First-principles data

Calculations on AlGa$_5$N$_6$ [Cmmm, orthorhombic] with mTASK yield a calculated smallest direct gap of 2.716 eV.

Experimentally, CuFSeSr (P4/nmm) has a band gap of 2.8 eV (film, UV-vis-NIR optical transmission). Calculations on CuFSeSr [P4/nmm, tetragonal] with AM05 yield a calculated smallest direct gap of 1.285 eV.

Experimentally, unstrained GeMgO3 (Pbca) has an optical gap of 5.68 eV (polycrystal, 295 K, diffuse reflectance). Calculations on GeMgO$_3$ [R32, rhombohedral] (on the lattice of MgSiO3) with evGW@r2SCAN yield a calculated smallest direct gap of 7.871 eV.

With revPBE0, we obtain for two-layer pseudowollastonite (CaO$_3$Si) [C2/c, monoclinic] a calculated smallest direct gap of 7.497 eV.

Calculations on YCuS2 [P2/m] with HSE06 yield a calculated smallest direct gap of 2.493 eV.

With PBEsol, we obtain for Al$_2$InSb$_3$ [Pmn2$_1$, orthorhombic] a calculated smallest direct gap of 0.659 eV.

Calculations on LiMgTeI [P3m1] with DD-r2SCANH yield a calculated smallest direct gap of 4.392 eV.

Calculations on AlLiO$_4$Zn$_2$ [I$\bar{4}$2m, tetragonal] with HSE06 yield a calculated smallest direct gap of 4.301 eV and a hole mass (harmonic mean over directions) of 1.030 m_e.

With PBEsol, we obtain for AlBGa$_2$N$_4$ [P$\bar{4}$2m, tetragonal] a calculated smallest direct gap of 2.901 eV.

As measured, Ga0.6In0.4P (alloy, F-43m) has a band gap of 1.85 eV (approximate, 30-35 nm film made by In ion implantation into GaP(111) and annealing). Calculations on Ga$_3$In$_2$P$_5$ [I$\bar{4}$m2, tetragonal] (on the lattice of In2Ga3As5) with HISS+SOC yield a calculated smallest direct gap of 1.485 eV.

With rVV10, we obtain for Sr2CdBr6 [P-31m] (at 1.5 GPa) a calculated smallest direct gap of 2.573 eV.

Calculations on RaSrBr4 [R-3m] (+2% biaxial strain in the (0001) plane) with HSE06 yield a calculated smallest direct gap of 5.487 eV.

With rMS-RPBEl, we obtain for MgMoSe$_4$ [C2/c, monoclinic] (+1.5% biaxial strain in the (010) plane) (remark: doubtful: the gap is so narrow that the bands may be crossed or inverted) a calculated smallest direct gap of 0.216 eV.

Calculations on S$_2$ScTl [R$\bar{3}$m, rhombohedral] with HSE03 yield a calculated smallest direct gap of 2.400 eV.

With HSE06, we obtain for CaO$_3$Zn$_2$ [P6$_3$mc, hexagonal] a calculated smallest direct gap of 2.935 eV.

Experiment gives MoTe2 (P63/mmc) a smallest direct gap of 1.03 eV (room-temperature photoluminescence). Calculations on MoTe$_2$ [P6$_3$mc, hexagonal] with DSH yield a calculated smallest direct gap of 1.451 eV.

Calculations on B$_2$BaHfO$_6$ [R$\bar{3}$, rhombohedral] (+2% uniaxial strain along [11-20], other dimensions held) with LAK yield a calculated smallest direct gap of 5.418 eV.

With HSE06, we obtain for Pb$_5$S$_4$Te [I$\bar{4}$m2, tetragonal] a calculated smallest direct gap of 1.018 eV and a hole mass (harmonic mean over directions) of 0.566 m_e.

Calculations on H$_2$NNa [P$\bar{4}$2$_1$m, tetragonal] (-1.5% biaxial strain in the (001) plane) with HSE06+D3 yield a calculated smallest direct gap of 4.096 eV, an energy relative to the unstrained cell of 0.890 meV/atom and a mean in-plane stress, positive in tension of -0.853 GPa.

With HSE06, we obtain for LaMg$_2$Se$_6$Ta [R$\bar{3}$, rhombohedral] a calculated smallest direct gap of 1.289 eV.

Calculations on Ba$_3$LaO$_9$Y$_3$ [R3, rhombohedral] with HSE06 yield a calculated smallest direct gap of 4.989 eV.

Calculations on Ag$_2$MgSe$_4$Si [I$\bar{4}$2m, tetragonal] with N12-SX yield a calculated smallest direct gap of 1.907 eV.

With HSE06, we obtain for MoO$_8$V$_2$ [Cmm2, orthorhombic] (+2% uniaxial strain along [100]) a calculated smallest direct gap of 2.603 eV.

With TASK, we obtain for In6P4AsSb [P3m1] (remark: doubtful: the gap is so narrow that the bands may be crossed or inverted) a calculated smallest direct gap of 0.113 eV.

Calculations on MgNa$_2$Se$_4$Zr [P2/m, monoclinic] with HSE06 yield a calculated smallest direct gap of 1.505 eV.

Calculations on BrClLi$_2$ [P$\bar{4}$m2, tetragonal] (at 2 GPa) with DD-r2SCANH yield a calculated smallest direct gap of 8.558 eV.

With HSE06, we obtain for I$_6$LaNa$_2$Tl [R3, rhombohedral] (at 3 GPa) a calculated smallest direct gap of 3.756 eV.

With r²SCAN, we obtain for CdO$_3$Sr$_2$ [Imm2, orthorhombic] (+1.6% biaxial strain in the (001) plane) a calculated smallest direct gap of 2.106 eV.

Calculations on wolframite InNbO$_4$ (at 8 GPa) with DD-RSH-CAM yield a calculated smallest direct gap of 6.400 eV.

Calculations on K$_3$ORb$_3$Se$_2$ [Fmm2, orthorhombic] (on the lattice of Rb3K3OTe2) with HSE06 yield a calculated smallest direct gap of 1.789 eV.

With M11, we obtain for GeSi$_7$ [I$\bar{4}$2m, tetragonal] a calculated smallest direct gap of 5.227 eV.

Calculations on K$_2$SSe$_5$Sn$_2$ [P1, triclinic] with r²SCAN yield a calculated smallest direct gap of 1.596 eV.